DFT results

Calculations on Ge3Si (Imm2) with PBEsol yield an a-axis lattice constant of 3.964 Å, a lattice parameter b of 13.06 Å and a unit-cell edge length c of 6.847 Å.
Calculations on InGa5As2PSb3 (Cm) with WC yield an average volume per atom of 26.5 Å³/atom.
Calculations on a neutral vacancy on the Li sublattice in NaLiTa2O6 (R3) (40-atom supercell, elemental reference states) with PET-OMat-S (machine-learned potential) yield an energy of formation of 3.70 eV.
Calculations on CsRb3O4 (C2) with PBEsol yield a low-frequency dielectric constant of 6.6.
With r2SCAN+rVV10, we obtain for Ga3AlN3P (010) (Cm) (5.0 Å slab) an electron affinity (EA) of 3.86 eV.
With PBE, we obtain for La2CCl (11-20) (R-3m) (7.6 Å slab) (remark: doubtful: it includes the strain energy of another functional's geometry) a surface formation energy of 0.99 J/m2.
With LDA, we obtain for the neutral B interstitial in TiP-type ZrAs (32-site supercell, μ_As at the As-rich limit) (remark: doubtful: it includes the strain energy of another functional's geometry) an energy of formation of 2.14 eV.
Calculations on YScInN3 (P3m1) with PET-OMAD-S+D3(BJ) (machine-learned potential) (remark: without LO-TO splitting) yield a highest optical phonon frequency at Γ of 616 cm-1.
Calculations on substitutional P on the Si site (site 3 of 15) in ordered Ge0.0625Si0.9375 (Cm) (1 of 45 replaced) with r²SCAN yield an a-axis lattice constant of 17.56 Å, a lattice parameter b of 3.889 Å, a unit-cell edge length c of 12.65 Å, an average distance from the impurity site to the 4 nearest atoms of 2.385 Å and a change in cell volume per atom of -0.362 %.
With PET-MAD-S 1.6 (machine-learned potential), we obtain for a neutral vacancy on the N sublattice (next to 2 Ta and 4 W) in TaWN2 (Imm2) (32-atom supercell, elemental reference states) an energy of formation of 1.32 eV.
Calculations on LiSbSe2 (010) (P21/m) (11.5 Å slab) with PBE yield an electron affinity (EA) of 4.44 eV.
Calculations on CsRb3Cl2Br2 (I4/mmm) with PET-OMAD-S (machine-learned potential) yield a speed of sound (shear waves, polycrystal) of 1.474 km s⁻¹ and an elastic-constant Debye temperature TD of 143.9 K.
Calculations on ScSbSe2Te (R3m) with HSE06 yield a calculated smallest valence-to-conduction band gap at the same k-point of 0.754 eV.
Calculations on Hf2N2ClBr (R3m) with PBE (remark: doubtful: it includes the strain energy of another functional's geometry) yield an E_form of -1.89 eV/atom.
With GFN1-xTB (tight binding), we obtain for Si7P (Amm2) (middle dopant pair) a defect pairing energy (negative when pairing is favourable) of 0.226 eV.
With r2SCAN+rVV10, we obtain for Rb2SbCl6 (111) (Fm-3m) (17.5 Å slab) a WF of 5.23 eV.
Calculations on the (110) surface of B2 CoFe (Pm-3m) (5.9 Å film) with PBE (remark: doubtful: it includes the strain energy of another functional's geometry) yield a surface formation energy of 2.29 J/m2.
Calculations on substitutional vanadium on the Hf site in Li6Hf2O7 (C2/c) (1 of 4 replaced) with PBE yield a total spin magnetic moment of the cell of 0.999 μ_B.
With PBEsol, we obtain for substitutional Pd on the Rh site in LaRhSi3 (I4mm) (x_Pd = 20%) a D(E) averaged from about 0.4 eV below to about 0.4 eV above EF of 0.338 states/eV per atom.
Calculations on La4AlFe3O12 (Im-3m) with PBE yield a magnetic moment per atom of 0.46 μ_B/atom.
With PBE+D3(BJ), we obtain for HfVSe2Te2 (Pm) an average volume per atom of 23.9 Å³/atom.
With MACE-MPA-0 (machine-learned potential), we obtain for EuPbS2 (R-3m) a Voigt–Reuss–Hill shear modulus of 25.21 GPa, a Hill Young's modulus EH of 65.10 GPa, an elastic constant C11 of 85.57 GPa, an elastic constant C12 of 32.41 GPa, an elastic constant C13 of 38.21 GPa and an elastic constant C33 of 78.63 GPa.
Calculations on HgSnN2 (11-20) (P3m1) (7.1 Å slab) with PBEsol yield a nearest-neighbor distance averaged over all atoms of 2.073 Å, a film thickness measured between the outermost atomic centers of 6.095 Å and a minimum distance between any two atoms of 1.977 Å.
With r²SCAN, we obtain for a neutral vacancy on the Li sublattice (site 1 of 3) in Li5SbO5 (C2/m) (44-atom supercell, elemental reference states) (remark: doubtful: it includes the strain energy of another functional's geometry) an energy of formation of 5.04 eV.
Calculations on a slab cut parallel to the (11-20) plane of CoPdNi (~8 Å thick, outermost Pd replaced by Pt) with r²SCAN yield a D(E) averaged from about 0.2 eV below to about 0.2 eV above EF of 0.872 states/eV per atom, a spin polarisation near the Fermi level of -69.31 % and a largest local spin magnetic moment μ_spin of 2.168 μ_B.
Calculations on a neutral Ge antisite on the Si site (site 3 of 3) in Si5C3Ge2 (Cm) (30-atom simulation cell) with vdW-DF-C09 yield a D(E) averaged from about 0.4 eV below to about 0.4 eV above EF of 0.154 states/eV per atom.
Measurements on Ag (phase not stated) find a work function of 4.26 eV (relatively uncertain, photoemission). With PBE+D4, we obtain for 4H-Ag (0001) (7.0 Å slab) (remark: doubtful: the k-mesh, or the interpolation on it, may be too coarse) a WF of 4.62 eV.
Calculations on In2CO (11-20) (R3m) (5.5 Å slab) with r2SCAN+D3(BJ)-ATM (remark: doubtful: it includes the strain energy of another functional's geometry) yield a surface formation energy of 1.20 J/m2.
Calculations on a neutral Zr vacancy in ZrTi2N3 (P-3m1) (24-atom cell) with PBE yield a mean outward relaxation of the nearest neighbours around the defect of 0.048 Å and a max. displacement of host atoms of 0.095 Å.
As measured, ZrSiO4 (I41/amd) has a volume of 10.88 Å³/atom (diffraction). Calculations on ZrSiO4 (C2) with MACE-MPA-0 (machine-learned potential) yield an average volume per atom of 24.0 Å³/atom.
With PBEsol, we obtain for MgZn2S3 (11-20) (R3m) (7.7 Å slab) a surface formation energy of 0.50 J/m2.
Calculations on Pt2Al3 (0001) (P-3m1) (15.7 Å slab) with PBE yield a nearest-neighbor distance averaged over all atoms of 2.555 Å, a film thickness measured between the outermost atomic centers of 14.02 Å and a minimum distance between any two atoms of 2.489 Å.